Relaxed structures from a DFT study of interstitial Pt in MgF2 (P42/mnm)

They can include metastable forms and reference structures, such as a clean host or a free molecule. Learned potentials proposed many of the starting structures, and made any amorphous part.

A periodic cell (F52Mg26Pt, charge -2), relaxed in r2SCAN:
79
Lattice="9.2388 0 -3.0447 0 4.6194 -9.1341 4.6194 9.2388 0" pbc="T T T"
F 8.28 9.98 -10.868
Mg 6.937 6.952 -10.674
F 8.314 5.523 -10.639
Mg 11.519 11.524 -10.627
F 10.162 12.978 -10.626
F 10.257 8.509 -10.405
Pt 2.322 4.604 -9.47
F 10.654 5.983 -9.158
Mg 9.206 4.615 -9.129
Mg 4.739 4.725 -9.068
F 6.161 6.036 -9.097
F 3.218 7.911 -9.13
F 7.827 7.91 -9.141
Mg 4.624 9.249 -9.128
Mg 9.109 9.484 -9.107
F 6.043 10.573 -9.138
F 10.727 10.637 -9.061
F 8.386 11.598 -9.092
F 12.352 12.53 -9.072
Mg 2.294 6.914 -7.661
Mg 11.501 6.99 -7.671
Mg 6.931 11.617 -7.667
F 8.364 5.579 -7.619
Mg 6.975 6.988 -7.582
F 5.546 8.337 -7.593
F 10.086 8.367 -7.628
F 3.731 10.174 -7.601
F 12.99 10.18 -7.6
Mg 11.561 11.56 -7.578
F 5.558 3.744 -7.536
F 4.026 5.85 -7.421
F 8.176 10.005 -7.391
F 5.209 12.66 -7.449
F 10.619 6.076 -6.151
F 12.313 7.923 -6.161
F 7.861 3.234 -6.08
F 3.205 3.288 -6.104
Mg 9.246 4.667 -6.114
F 3.217 7.894 -6.064
Mg 4.632 9.249 -6.082
F 6.034 10.623 -6.054
F 10.65 10.629 -6.089
Mg 4.647 4.673 -6.044
F 6.16 5.968 -6.039
F 7.893 7.785 -6.024
Mg 9.262 9.2 -6.045
F 10.309 3.846 -4.761
Mg 2.317 2.323 -4.593
Mg 6.959 2.296 -4.589
F 0.883 3.711 -4.58
F 5.509 3.67 -4.571
Mg 11.54 6.906 -4.593
F 5.551 8.283 -4.588
F 12.97 10.121 -4.613
F 8.373 10.174 -4.551
F 8.403 5.48 -4.546
F 3.725 5.591 -4.542
Mg 7.002 6.87 -4.526
F 10.139 8.297 -4.539
F 6.181 1.307 -3.114
F 1.413 1.388 -3.099
F 7.765 3.232 -3.092
F 3.201 3.285 -3.13
F 6.068 5.939 -3.09
F 7.879 7.838 -3.069
Mg 4.636 9.188 -3.062
F 10.113 2.271 -2.995
Mg 9.406 4.356 -3.031
Mg 4.624 4.622 -3.046
F 10.667 5.956 -3.039
F 12.327 7.837 -3.034
Mg 13.747 9.154 -3.034
Mg 9.273 9.264 -3.018
F 4.148 1.343 -1.708
F 5.131 7.904 -1.719
Mg 2.331 2.306 -1.526
F 5.53 3.718 -1.525
F 3.699 5.521 -1.537
Mg 6.988 6.882 -1.516

A periodic cell (F52Mg26Pt, charge -2), relaxed in r2SCAN with forces of up to 0.11 eV/Å left:
79
Lattice="9.2388 0 -3.0447 0 4.6194 -9.1341 4.6194 9.2388 0" pbc="T T T"
F 8.393 5.47 -10.677
Mg 6.996 6.879 -10.694
Mg 11.609 11.55 -10.655
F 10.127 12.89 -10.657
F 10.207 8.347 -10.627
F 8.339 10.15 -10.64
F 6.152 5.78 -9.308
F 8.003 7.677 -9.289
F 2.998 8.065 -9.263
F 5.916 10.806 -9.29
F 10.785 10.571 -9.207
F 7.799 12.528 -9.204
Mg 0.092 4.627 -9.109
Mg 4.601 4.604 -9.133
Mg 9.311 4.596 -9.103
F 1.457 6.057 -9.113
F 10.679 6.063 -9.133
Mg 9.237 9.232 -9.094
F 12.445 12.486 -9.106
Mg 4.75 9.185 -9.037
F 4.903 7.492 -8.031
F 8.818 10.621 -7.774
Mg 6.795 6.779 -7.748
F 0.997 3.754 -7.611
F 5.539 3.755 -7.597
F 3.629 5.406 -7.583
F 8.298 5.508 -7.639
Mg 11.536 6.943 -7.572
Mg 2.482 7.031 -7.624
F 10.181 8.377 -7.571
F 3.719 10.109 -7.603
Mg 6.956 11.525 -7.643
Mg 11.464 11.535 -7.603
F 12.82 10.132 -7.461
Pt 6.806 9.088 -6.947
F 7.817 3.254 -6.102
Mg 4.602 4.606 -6.053
F 6.059 5.95 -6.062
F 3.209 3.215 -6.045
Mg 9.164 4.752 -6.031
F 10.67 6.052 -6.014
F 3.226 7.893 -5.992
Mg 9.242 9.251 -6.021
F 10.66 10.664 -5.992
Mg 4.57 9.368 -5.943
F 5.543 11.144 -5.782
F 8.434 7.441 -5.71
F 10.078 3.717 -4.596
Mg 6.938 6.991 -4.596
F 8.352 0.944 -4.494
Mg 2.281 2.373 -4.524
Mg 6.96 2.353 -4.55
F 5.53 3.721 -4.524
F 3.714 5.542 -4.537
Mg 11.593 6.946 -4.521
F 1.001 3.931 -4.423
F 8.22 5.397 -4.417
F 5.442 8.3 -4.379
F 10.331 8.465 -4.45
F 8.369 10.234 -4.445
F 6.024 6.045 -3.053
F 1.375 1.441 -3.009
F 6.043 1.431 -3.034
F 7.9 3.184 -3.029
F 3.237 3.254 -3.015
Mg 4.64 4.648 -2.993
Mg 9.288 4.598 -2.995
F 10.645 6.045 -3.042
F 3.221 7.848 -2.989
F 12.539 7.834 -3.007
F 7.862 7.883 -3.032
Mg 4.581 9.279 -2.971
Mg 9.272 9.266 -3.009
Mg 6.946 6.96 -1.57
F 3.732 0.971 -1.495
Mg 2.279 2.363 -1.53
F 5.593 3.696 -1.524
F 3.75 5.553 -1.505
F 5.566 8.405 -1.53

A periodic cell (F52Mg26Pt, charge +2), relaxed in r2SCAN with forces of up to 0.27 eV/Å left:
79
Lattice="9.2388 0 -3.0447 0 4.6194 -9.1341 4.6194 9.2388 0" pbc="T T T"
F 10.123 8.315 -10.665
F 8.474 5.597 -10.568
Mg 6.95 6.768 -10.623
Mg 11.416 11.739 -10.551
F 10.019 13.019 -10.628
F 8.214 10.046 -10.542
Mg 4.849 9.041 -9.212
Mg 4.539 4.624 -9.089
Mg 9.284 4.629 -9.054
F 6.021 5.944 -9.094
F 1.478 6.042 -9.099
F 10.701 6.026 -9.056
F 7.763 7.816 -9.099
F 3.284 7.85 -9.127
Mg 9.237 9.167 -9.098
F 6.02 10.571 -9.058
F 10.69 10.571 -9.135
F 7.757 12.477 -9.132
F 12.465 12.455 -9.085
Mg 0.195 4.648 -8.991
F 3.359 10.307 -8.314
F 5.478 3.607 -7.612
F 3.709 5.56 -7.583
Mg 6.918 6.862 -7.582
Mg 2.327 6.965 -7.559
F 5.473 8.307 -7.555
F 8.366 10.177 -7.616
F 13.043 10.151 -7.594
Mg 6.948 11.533 -7.588
Mg 11.548 11.467 -7.595
F 0.942 3.677 -7.508
F 8.382 5.543 -7.54
F 10.092 8.249 -7.532
F 7.818 3.15 -6.107
F 3.19 3.224 -6.073
Mg 9.197 4.546 -6.05
Mg 4.589 4.604 -6.121
F 6.017 5.952 -6.082
F 7.722 7.848 -6.082
F 3.2 7.93 -6.059
F 12.442 8.007 -6.089
Mg 9.079 9.229 -6.098
F 5.996 10.601 -6.09
Mg 4.722 9.134 -5.964
F 10.768 10.372 -5.967
F 10.744 5.91 -5.872
F 5.504 3.574 -4.689
Mg 2.286 2.35 -4.558
Mg 6.952 2.338 -4.587
F 8.29 5.436 -4.575
Mg 6.948 6.85 -4.557
F 8.281 10.208 -4.563
F 10.02 3.607 -4.488
F 0.909 3.712 -4.499
F 3.762 5.54 -4.549
Mg 2.355 6.937 -4.496
F 5.548 8.221 -4.497
F 9.84 8.276 -4.545
Mg 11.639 8.683 -4.489
F 12.989 10.098 -4.535
Pt 11.631 5.846 -4.032
F 6.126 1.121 -3.192
Mg 4.75 4.473 -3.191
F 6.157 5.843 -3.075
F 1.456 1.403 -3.008
F 7.744 3.111 -3.017
F 3.195 3.279 -3.021
Mg 9.028 4.525 -2.964
F 7.702 7.841 -2.987
Mg 4.78 9.235 -3.045
Mg 9.018 9.255 -3.001
F 10.09 6.199 -2.845
F 12.389 8.201 -2.802
F 4.172 5.544 -1.727
F 5.536 3.481 -1.629
F 3.7 0.987 -1.485
Mg 2.315 2.357 -1.491
Mg 6.877 6.856 -1.488
F 5.46 8.266 -1.448

A periodic cell (F52Mg26Pt, charge -1, atomic moments summing to 0.9 μB), relaxed in r2SCAN with forces of up to 0.13 eV/Å left:
79
Lattice="9.2388 0 -3.0447 0 4.6194 -9.1341 4.6194 9.2388 0" pbc="T T T"
F 10.231 8.381 -10.767
F 8.345 5.476 -10.731
Mg 6.982 6.912 -10.699
F 8.406 10.136 -10.666
Mg 11.546 11.513 -10.715
F 10.132 12.897 -10.682
Mg 4.68 4.626 -9.161
F 6.199 5.922 -9.227
F 1.431 5.989 -9.201
F 7.842 7.839 -9.177
F 3.199 7.905 -9.231
Mg 9.32 9.143 -9.158
Mg 4.643 9.233 -9.163
F 6.109 10.529 -9.212
F 10.656 10.59 -9.159
F 12.325 12.425 -9.152
F 7.857 12.474 -9.155
Mg 9.052 4.531 -9.131
F 10.196 6.531 -9.097
F 4.16 5.907 -7.806
F 5.171 12.511 -7.839
Mg 2.383 6.948 -7.682
Mg 6.938 6.928 -7.65
F 8.319 10.069 -7.71
Mg 6.92 11.496 -7.656
F 5.546 3.714 -7.623
F 8.292 5.486 -7.589
F 5.543 8.323 -7.64
F 3.714 10.126 -7.648
F 12.962 10.146 -7.622
Mg 11.517 11.503 -7.607
F 10.222 8.422 -7.529
Pt 2.274 4.685 -6.334
F 3.593 2.766 -6.071
F 7.742 3.241 -6.062
Mg 9.209 4.586 -6.09
Mg 4.768 4.702 -6.074
F 6.16 6.02 -6.075
F 10.665 5.956 -6.137
F 3.211 7.884 -6.115
F 7.842 7.86 -6.121
Mg 4.629 9.232 -6.109
Mg 9.195 9.291 -6.097
F 6.055 10.574 -6.108
F 10.641 10.625 -6.065
Mg 2.29 2.298 -4.587
Mg 6.933 2.292 -4.567
F 10.13 3.672 -4.597
F 8.378 5.554 -4.578
Mg 2.339 6.925 -4.598
Mg 11.525 6.924 -4.631
Mg 6.974 6.951 -4.559
F 5.541 8.315 -4.58
F 10.103 8.299 -4.607
F 12.983 10.16 -4.595
F 5.569 3.724 -4.532
F 8.29 10.075 -4.503
F 0.615 3.41 -4.442
F 4.027 5.802 -4.415
F 6.045 1.373 -3.068
F 7.863 3.216 -3.064
F 3.205 3.265 -3.088
Mg 9.258 4.62 -3.078
F 10.654 5.999 -3.11
F 12.327 7.889 -3.139
Mg 4.633 9.222 -3.062
Mg 9.268 9.214 -3.055
F 1.45 1.332 -3.038
Mg 4.675 4.635 -3.024
F 6.164 5.96 -3.016
F 7.867 7.834 -3.035
F 3.196 7.881 -3.044
Mg 2.329 2.302 -1.568
F 5.538 8.269 -1.567
F 3.769 0.933 -1.546
F 5.531 3.649 -1.536
F 3.752 5.564 -1.53
Mg 6.997 6.903 -1.523
Mg 4.63 9.178 -0.047

A periodic cell (F52Mg26Pt, charge -1, atomic moments summing to 0.8 μB), relaxed in r2SCAN with forces of up to 0.10 eV/Å left:
79
Lattice="9.2388 0 -3.0447 0 4.6194 -9.1341 4.6194 9.2388 0" pbc="T T T"
F 8.302 5.546 -10.612
F 10.163 8.376 -10.608
Mg 11.57 11.574 -10.621
F 10.184 12.978 -10.639
Mg 6.8 6.843 -10.51
F 8.721 10.631 -10.441
Mg 4.604 4.593 -9.119
Mg 9.239 4.636 -9.134
F 1.456 6.014 -9.142
F 10.639 6.027 -9.134
Mg 4.582 9.235 -9.115
Mg 9.228 9.286 -9.13
F 6.018 10.63 -9.127
F 10.798 10.581 -9.063
F 12.463 12.496 -9.105
F 7.751 12.57 -9.073
F 6.051 5.907 -8.987
F 7.849 7.815 -9.006
F 3.055 7.954 -9.037
F 0.866 3.735 -7.618
F 5.498 3.659 -7.617
F 8.368 5.55 -7.599
F 3.725 5.578 -7.616
Mg 2.28 6.938 -7.589
F 5.503 8.305 -7.594
F 10.156 8.338 -7.612
F 3.755 10.204 -7.597
F 8.338 10.198 -7.593
F 13.024 10.182 -7.591
Mg 6.888 11.57 -7.622
Mg 11.594 11.554 -7.578
Mg 6.937 6.925 -7.539
F 3.136 3.26 -6.133
F 7.862 3.27 -6.089
Mg 4.587 4.61 -6.128
Mg 9.307 4.648 -6.125
F 10.724 6.048 -6.133
F 3.229 7.859 -6.089
F 7.837 7.892 -6.086
Mg 4.618 9.261 -6.092
Mg 9.266 9.255 -6.1
F 6.022 10.643 -6.108
F 10.687 10.613 -6.102
F 6.05 5.977 -6.043
F 5.336 3.524 -4.734
F 10.364 3.827 -4.696
F 8.558 5.725 -4.688
F 12.888 10.016 -4.667
Mg 2.309 2.295 -4.592
Mg 6.953 2.319 -4.56
F 0.911 3.699 -4.598
F 3.694 5.52 -4.618
Mg 6.978 6.939 -4.557
Mg 2.332 6.953 -4.588
Mg 11.634 6.977 -4.599
F 10.177 8.326 -4.582
F 5.6 8.397 -4.636
F 8.359 10.158 -4.575
F 8.492 2.827 -3.386
Mg 9.212 0.087 -3.058
F 3.196 3.208 -3.118
Mg 4.586 4.563 -3.096
Mg 9.518 4.65 -3.129
F 10.795 6.06 -3.064
F 5.744 6.388 -3.098
F 3.274 7.84 -3.1
F 7.846 7.888 -3.05
Mg 4.696 9.204 -3.06
Mg 9.275 9.236 -3.055
F 6.09 1.342 -3.035
F 1.438 1.398 -3.028
F 12.485 7.88 -3.031
Pt 7.109 4.371 -2.622
F 3.747 0.902 -1.519
Mg 2.397 2.335 -1.522
F 3.746 5.524 -1.543
Mg 6.965 6.971 -1.502
F 5.569 8.389 -1.472
F 5.055 3.288 -1.3

A periodic cell (F52Mg26Pt, charge -2), relaxed in r2SCAN with forces of up to 0.41 eV/Å left:
79
Lattice="9.2388 0 -3.0447 0 4.6194 -9.1341 4.6194 9.2388 0" pbc="T T T"
F 8.819 10.623 -10.851
F 8.199 5.604 -10.692
Mg 11.416 11.566 -10.676
F 10.162 13.077 -10.673
Mg 6.952 7.179 -10.594
F 10.116 8.467 -10.63
F 7.298 9.133 -10.04
Mg 4.603 4.692 -9.156
Mg 4.5 9.259 -9.16
F 12.405 12.509 -9.173
Mg 9.093 4.785 -9.138
F 5.999 6.144 -9.115
F 10.577 6.125 -9.127
F 3.109 7.897 -9.14
Mg 9.117 9.276 -9.14
F 10.593 10.702 -9.069
F 1.156 6.329 -9.035
F 8.208 7.44 -8.885
F 5.792 10.713 -8.937
F 8.104 12.343 -8.889
F 12.86 10.204 -7.688
F 5.6 3.9 -7.589
F 3.641 5.611 -7.64
Mg 6.904 6.935 -7.553
Mg 2.231 7.03 -7.604
Mg 11.49 7.016 -7.637
F 5.49 8.364 -7.649
F 10.184 8.481 -7.59
F 3.575 10.145 -7.614
F 8.189 10.126 -7.582
Mg 11.513 11.646 -7.625
Mg 6.837 11.684 -7.609
F 0.856 3.862 -7.503
F 8.168 5.414 -7.502
F 7.852 3.223 -6.088
F 3.194 3.308 -6.104
Mg 9.247 4.641 -6.093
Mg 4.574 4.708 -6.118
F 10.597 6.123 -6.109
F 3.19 7.886 -6.113
F 7.835 7.879 -6.098
Mg 4.571 9.312 -6.145
Mg 9.197 9.321 -6.093
F 5.941 10.74 -6.102
F 10.54 10.79 -6.13
F 5.942 6.112 -6.041
F 5.483 8.402 -4.704
Mg 2.244 2.432 -4.622
Mg 6.888 2.392 -4.577
F 5.45 3.749 -4.618
F 10.168 3.798 -4.597
F 0.898 3.885 -4.65
F 8.302 5.544 -4.624
F 3.643 5.59 -4.593
Mg 11.606 7.074 -4.615
F 10.287 8.546 -4.638
F 12.784 10.178 -4.611
F 8.3 10.288 -4.589
Mg 6.903 7.022 -4.523
F 8.151 7.889 -3.4
F 1.145 1.735 -3.204
F 10.766 6.038 -3.204
F 3.103 3.299 -3.088
F 7.863 3.324 -3.116
Mg 4.529 4.627 -3.093
Mg 9.295 4.722 -3.099
F 6.088 5.845 -3.119
F 3.21 7.898 -3.139
Mg 4.55 9.351 -3.119
Mg 9.288 9.379 -3.075
Mg 9.177 0.081 -3.044
F 6.023 1.558 -3.036
F 12.416 7.896 -3.003
F 5.225 3.623 -1.572
F 3.725 5.633 -1.594
Pt 6.303 8.639 -1.59
F 3.86 1.15 -1.535
Mg 2.197 2.272 -1.548
Mg 6.948 6.342 -1.406

A periodic cell (F128Mg64Pt, charge -2), relaxed in r2SCAN with forces of up to 0.13 eV/Å left:
193
Lattice="-9.2388 -9.2388 0 9.2388 -9.2388 0 0 -9.2388 12.1788" pbc="T T T"
F -1.358 -15.223 0.003
Mg 0.182 -13.691 0.001
Mg 4.128 -13.194 0.048
F -3.228 -12.484 0.016
F -5.999 -10.713 0.002
F 3.253 -10.709 0.001
F -1.545 -10.557 0.01
Mg -4.672 -9.211 0.004
Mg 4.641 -9.235 0.002
F -3.007 -8.065 0.009
F 1.393 -7.845 0.019
F 6.03 -7.815 0.002
Pt -5.038 -6.333 0.001
F -1.327 -6.07 0
Mg -0.003 -4.624 0.004
Mg 4.618 -4.636 0.003
F 1.392 -3.22 0.002
F -1.399 -1.434 0.009
Mg -0.012 -0.019 0.001
F 2.167 -13.118 0.343
F -0.93 -17.588 1.529
Mg 2.332 -16.169 1.519
Mg -2.266 -16.137 1.51
F -3.701 -14.771 1.526
F -5.541 -12.982 1.53
F -0.88 -12.915 1.542
Mg -6.916 -11.552 1.53
Mg -2.32 -11.542 1.522
F -8.324 -10.163 1.526
F -3.744 -10.195 1.549
F 5.545 -10.125 1.539
F -0.844 -8.367 1.528
F 3.708 -8.339 1.512
Mg -2.244 -6.978 1.528
Mg 2.299 -6.946 1.522
F 0.943 -5.514 1.523
F -0.909 -3.724 1.531
F 0.815 -14.853 1.581
Mg 6.905 -11.585 1.551
Mg 2.25 -11.54 1.556
F 0.975 -10.074 1.62
F -5.708 -8.6 1.64
F 3.942 -12.583 1.867
F -3.308 -5.433 1.862
Mg 0.014 -18.473 3.031
F -3.222 -17.064 3.033
Mg -4.616 -13.867 3.047
F -7.853 -12.468 3.047
F 7.868 -10.632 3.05
F 3.238 -6.036 3.038
F 1.38 -17.069 3.082
F -1.427 -15.248 3.075
F 3.222 -15.223 3.148
Mg -0.004 -13.879 3.051
Mg 4.697 -13.891 3.075
F -3.219 -12.469 3.056
F 1.384 -12.461 3.079
F -5.99 -10.737 3.101
F -1.396 -10.639 3.056
F 3.154 -10.53 3.11
Mg -4.621 -9.291 3.069
Mg 0.004 -9.218 3.075
Mg 4.621 -9.232 3.051
F -3.197 -7.9 3.063
F 1.405 -7.814 3.083
F -1.223 -6.161 3.122
Mg 0.005 -4.644 3.05
F 6.098 -12.426 3.152
F 0.922 -19.389 4.559
F -0.919 -17.576 4.558
F 3.706 -17.587 4.584
Mg -2.323 -16.177 4.571
Mg 2.315 -16.163 4.571
F -3.712 -14.769 4.572
F 0.896 -14.771 4.593
F 5.578 -14.779 4.641
F -5.546 -12.982 4.575
F -0.92 -12.957 4.572
F 8.353 -12.957 4.582
F 3.742 -12.937 4.615
Mg -6.942 -11.579 4.579
Mg -2.299 -11.552 4.566
Mg 2.33 -11.555 4.57
Mg 6.97 -11.525 4.596
F -3.697 -10.163 4.598
F 0.908 -10.16 4.596
F 5.553 -10.125 4.579
F -0.922 -8.375 4.615
F 3.73 -8.309 4.582
Mg -2.298 -6.953 4.564
Mg 2.328 -6.921 4.574
F 0.965 -5.498 4.591
F 1.385 -21.686 6.102
F -1.363 -19.882 6.103
Mg 0.019 -18.466 6.061
Mg 4.615 -18.474 6.094
F -3.234 -17.072 6.088
F 1.403 -17.056 6.091
F -6.007 -15.273 6.088
F -1.4 -15.266 6.085
F 3.251 -15.256 6.085
Mg -4.623 -13.857 6.097
Mg -0.013 -13.855 6.09
Mg 4.649 -13.851 6.102
F -3.223 -12.45 6.079
F 1.384 -12.449 6.081
F 6.044 -12.442 6.115
F -1.38 -10.662 6.095
F 3.227 -10.65 6.101
F -6.015 -10.643 6.082
Mg 0.013 -9.26 6.109
Mg 4.62 -9.245 6.09
F -3.217 -7.845 6.097
F 1.396 -7.844 6.083
F -1.374 -6.049 6.098
Mg 0.004 -4.63 6.095
F -0.947 -17.585 7.538
F -0.924 -22.206 7.603
Mg -2.279 -20.78 7.632
Mg 2.313 -20.774 7.61
F -3.681 -19.393 7.588
F 0.92 -19.347 7.576
F -5.544 -17.606 7.599
F 3.722 -17.537 7.604
Mg -6.935 -16.183 7.604
Mg -2.327 -16.164 7.621
Mg 6.934 -16.185 7.613
Mg 2.339 -16.119 7.594
F -8.328 -14.763 7.601
F -3.688 -14.752 7.569
F 5.552 -14.767 7.625
F 0.963 -14.705 7.58
F -0.924 -12.963 7.619
F 3.7 -12.986 7.611
F -5.539 -12.943 7.587
Mg 2.301 -11.585 7.604
Mg -2.309 -11.537 7.605
F 0.924 -10.157 7.627
F -3.688 -10.112 7.6
F -0.918 -8.358 7.614
F -6.017 -15.257 9.026
Mg -0.008 -23.103 9.133
F -3.234 -21.683 9.12
F 1.318 -21.624 9.101
F -1.359 -19.877 9.147
F 3.204 -19.802 9.064
Mg -4.616 -18.534 9.116
Mg 4.626 -18.46 9.131
Mg -0.015 -18.384 9.069
F -7.883 -17.052 9.115
F -3.216 -17.122 9.121
F 6.02 -17.058 9.149
F 1.361 -16.95 9.052
F -1.238 -15.391 9.065
F 3.249 -15.266 9.149
F 7.863 -15.292 9.11
Mg 0.001 -13.885 9.135
Mg 4.63 -13.86 9.143
F 1.384 -12.47 9.136
F -3.25 -12.371 9.078
F 3.254 -10.741 9.084
F -1.382 -10.646 9.133
Mg 0.006 -9.241 9.149
Mg -4.609 -13.874 9.151
F -3.321 -14.638 10.319
F 3.681 -21.939 10.416
F 1.121 -19.034 10.469
F -5.705 -17.842 10.542
F 0.937 -23.95 10.629
F -1.016 -22.274 10.609
Mg 2.171 -20.66 10.613
F -3.735 -19.434 10.639
F 5.545 -19.356 10.649
F -0.884 -17.593 10.64
F -0.915 -12.961 10.649
Mg -2.328 -11.572 10.643
Mg -2.315 -20.794 10.67
F 3.704 -17.575 10.665
F 8.3 -17.597 10.655
Mg -6.891 -16.168 10.66
Mg -2.277 -16.196 10.66
Mg 2.283 -16.195 10.654
Mg 6.974 -16.133 10.675
F 5.547 -14.763 10.656
F 0.939 -14.75 10.666
F 3.703 -12.976 10.659
Mg 2.322 -11.554 10.652
F 0.909 -10.169 10.652
F 0.653 -20.866 11.868
Mg 0.046 -18.617 12.144
F 1.309 -26.318 12.165
F 5.92 -21.586 12.17
F 3.229 -15.283 12.176

A periodic cell (F128Mg64Pt, charge -2), relaxed in r2SCAN with forces of up to 0.11 eV/Å left:
193
Lattice="-9.2388 -9.2388 0 9.2388 -9.2388 0 0 -9.2388 12.1788" pbc="T T T"
F 3.147 -15.26 0.035
F -1.406 -15.245 0.007
Mg -4.604 -13.854 0.012
Mg 4.565 -13.915 0.013
F 1.392 -12.461 0
F -3.221 -12.428 0.015
F -1.388 -10.643 0.003
F 3.196 -10.635 0.038
Mg -0.039 -9.182 0.022
Mg 4.627 -9.222 0.019
F -7.823 -7.86 0.033
F -3.209 -7.806 0.013
F 1.395 -7.829 0.027
F 3.224 -6.006 0.005
F 5.827 -7.571 0.128
F 1.452 -3.269 0.058
F 5.839 -12.463 0.217
F -0.986 -6.497 0.26
F -1.107 -1.617 0.251
F -0.937 -17.566 1.521
Mg 2.287 -16.187 1.54
Mg -2.312 -16.119 1.545
F 0.899 -14.767 1.538
F -5.52 -12.932 1.544
F -0.913 -12.949 1.525
Mg -6.926 -11.543 1.518
Mg -2.298 -11.535 1.536
Mg 2.309 -11.549 1.526
F -3.691 -10.128 1.526
F 0.917 -10.15 1.532
F -5.527 -8.331 1.534
Mg 2.309 -6.91 1.526
F -3.698 -5.588 1.532
F -3.671 -14.671 1.582
F 3.638 -13.014 1.561
Mg 6.897 -11.521 1.556
F -8.234 -10.072 1.57
F -1.01 -8.527 1.644
F 3.66 -8.334 1.567
Mg -2.281 -7.009 1.579
F 0.993 -5.466 1.567
F -0.994 -3.825 1.559
F 5.533 -10.104 1.652
Mg -0.01 -18.472 3.034
Mg 4.637 -13.878 3.031
Mg 0.002 -13.845 3.043
Mg -4.626 -9.25 3.042
Mg -0.007 -4.624 3.038
F 1.376 -17.055 3.072
F -3.24 -17.023 3.078
F 3.23 -15.28 3.053
F -1.381 -15.25 3.069
Mg -4.625 -13.83 3.064
F 6.001 -12.453 3.091
F -7.865 -12.428 3.056
F -3.231 -12.43 3.066
F 1.383 -12.44 3.057
F -6 -10.656 3.057
F -1.365 -10.704 3.088
F 3.219 -10.636 3.063
F 7.86 -10.649 3.085
Mg 0.023 -9.288 3.087
Mg 4.601 -9.2 3.073
F -3.246 -7.847 3.091
F 1.376 -7.828 3.052
F -1.374 -6.069 3.091
F 3.24 -6.018 3.062
F 3.707 -12.964 4.549
F 0.908 -19.368 4.571
F -0.92 -17.565 4.564
F 3.689 -17.577 4.553
Mg 2.314 -16.16 4.572
Mg -2.307 -16.15 4.582
F 5.545 -14.766 4.562
F -3.707 -14.746 4.582
F 0.934 -14.746 4.559
F -0.914 -12.965 4.566
F -5.548 -12.944 4.583
F 8.321 -12.946 4.573
Mg -2.313 -11.558 4.595
Mg 2.328 -11.55 4.566
Mg -6.948 -11.541 4.563
Mg 6.93 -11.531 4.575
F -3.712 -10.15 4.554
F 0.943 -10.146 4.599
F 5.549 -10.108 4.583
F -0.915 -8.356 4.588
F 3.7 -8.308 4.597
Mg -2.304 -6.947 4.586
Mg 2.296 -6.913 4.558
F 0.919 -5.501 4.57
Mg -0.008 -23.085 6.088
F 1.382 -21.685 6.09
F -1.393 -19.87 6.096
F 3.189 -19.875 6.069
Mg -4.596 -18.452 6.102
Mg -0.004 -18.463 6.087
F -3.205 -17.064 6.096
F 1.386 -17.057 6.077
F 6.003 -17.057 6.088
F -1.381 -15.265 6.085
F 3.243 -15.256 6.08
F -6.038 -15.241 6.08
Mg -4.626 -13.854 6.101
Mg 0.018 -13.847 6.075
Mg 4.633 -13.837 6.067
F -3.221 -12.477 6.098
F 1.43 -12.438 6.085
F 6.019 -12.421 6.078
F -1.39 -10.649 6.064
F 3.291 -10.641 6.052
Mg -4.632 -9.237 6.063
Mg -0.006 -9.246 6.119
F 1.38 -7.807 6.062
F -1.393 -6.006 6.073
F -3.759 -10.182 7.497
F -0.918 -22.18 7.61
Mg -2.312 -20.777 7.618
Mg 2.294 -20.779 7.612
F -3.687 -19.355 7.623
F 0.894 -19.38 7.604
F -0.916 -17.573 7.599
F 3.651 -17.583 7.55
F -5.509 -17.541 7.608
Mg -6.95 -16.17 7.591
Mg -2.295 -16.154 7.634
Mg 2.317 -16.161 7.607
Mg 6.932 -16.118 7.605
F -8.35 -14.759 7.6
F -3.766 -14.828 7.589
F 0.952 -14.764 7.56
F 5.576 -14.672 7.559
F -0.898 -12.99 7.555
F -5.544 -12.942 7.609
F 3.769 -12.912 7.577
Mg 2.392 -11.492 7.592
F 1.076 -10.036 7.556
F -0.891 -8.268 7.603
Mg -2.326 -11.542 7.655
F -1.079 -10.696 8.786
F 5.811 -16.8 9.011
F 1.592 -12.515 9.017
Mg -0.011 -23.102 9.145
F -3.219 -21.666 9.139
F 1.383 -21.692 9.138
F -1.39 -19.88 9.132
F 3.157 -19.852 9.104
Mg -0.007 -18.465 9.141
Mg 4.574 -18.442 9.095
F -7.803 -17.075 9.108
F 1.378 -17.055 9.111
F -6.112 -15.235 9.101
F -1.323 -15.244 9.072
F 3.221 -15.238 9.118
F 7.83 -15.241 9.143
Mg -4.679 -13.907 9.125
Mg 4.636 -13.851 9.127
Mg 0.091 -13.811 9.077
F -3.12 -12.713 9.082
Mg 0.041 -9.217 9.129
Mg -4.588 -18.429 9.156
F -3.176 -17.046 9.162
F 3.272 -10.612 9.153
F -0.367 -12.569 10.489
Pt 6.385 -19.099 10.587
F -0.933 -17.57 10.627
F -4 -14.96 10.627
F 0.903 -14.781 10.631
F 0.908 -24 10.661
F -0.912 -22.174 10.66
F 3.694 -22.184 10.652
Mg -2.306 -20.775 10.665
Mg 2.324 -20.751 10.665
F -3.683 -19.36 10.668
F 0.897 -19.366 10.675
F 3.594 -17.569 10.653
F -5.529 -17.547 10.665
F 8.546 -17.377 10.661
Mg -6.956 -16.179 10.663
Mg 2.292 -16.154 10.659
Mg 6.858 -16.245 10.662
Mg -2.227 -15.991 10.736
F 5.558 -14.704 10.659
F 3.724 -12.944 10.664
Mg 2.272 -11.587 10.652
F 0.975 -10.11 10.651
Mg -2.239 -12.202 10.793
F -1.918 -14.052 11.273
Mg -0.009 -23.105 12.174
F -5.996 -19.882 12.173
Mg -4.611 -18.456 12.174
Mg -0.068 -13.913 12.157
Mg -0.007 -9.275 12.173
